{"compound": "Ac2LiNiO6", "space_group": "Fm-3m", "method": "r2SCAN meta-GGA", "net magnetic moment μ [μ_B/atom]": 0.1}
{"compound": "PTeU", "space_group": "I4/mmm", "method": "r²SCAN+rVV10", "E_f [eV per atom]": -1.0}
{"compound": "LaMn2Ni3", "space_group": "Pmma", "method": "r2SCAN meta-GGA", "maximum on-site magnetic moment [μB]": 3.72, "Js [T]": 0.00, "unsigned degree of spin polarisation at EF [%]": 0.0, "min(E_non-FM) − EFM [meV per magnetic atom]": -9, "experimental value": "LaMn2Ni3 (alloy, P6/mmm): ordered moment 2.45 μB (for Mn, 30 K, neutron powder diffraction)"}
{"compound": "KMn3O4", "space_group": "I-4", "method": "HSE06 hybrid DFT", "E_f [eV per atom]": -1.7}